First-principles data

[SevenNet-0 (machine-learned potential)] AgNi2GaF8 (space group Cmmm): mean atomic volume = 12.7 Å³ per atom
[DFT (PBEsol)] Sr4MgIn3 (space group R-3m): mean atomic volume = 32.5 Å³ per atom
[DFT (PBEsol)] Bi4S3O3 (space group Cc): mean atomic volume = 23.3 Å³ per atom
[r2SCAN meta-GGA] high-temperature Ru2Ge3: mean atomic volume = 15.3 Å³ per atom [expt.: volume 14.76 Å³/atom (diffraction)]
[DFT (PBEsol)] Na4CuAgCl6 (space group Cmmm): mean atomic volume = 20.5 Å³ per atom
[DFT (PBEsol)] AuAgIn (space group I4mm): mean atomic volume = 18.6 Å³ per atom
[PET-OMAD-S (machine-learned potential)] TaV3Pt12 (space group Fmm2): mean atomic volume = 14.6 Å³ per atom
[HSE06 hybrid DFT] CsTl2NbTe4 (space group I-42m): mean atomic volume = 41.4 Å³ per atom
[r2SCAN+rVV10] TaNi2Al (space group Fm-3m): mean atomic volume = 13.0 Å³ per atom
[Stillinger-Weber (force field)] Zn7S3Se4 (space group Imm2): mean atomic volume = 21.5 Å³ per atom
[DFT (PBEsol)] Rb2P2MnS6 (space group P21/c): mean atomic volume = 25.1 Å³ per atom [expt.: volume 25.81 Å³/atom (293 K, diffraction)]
[r2SCAN meta-GGA] Y3GaCu4O8 (space group C2/m): mean atomic volume = 14.3 Å³ per atom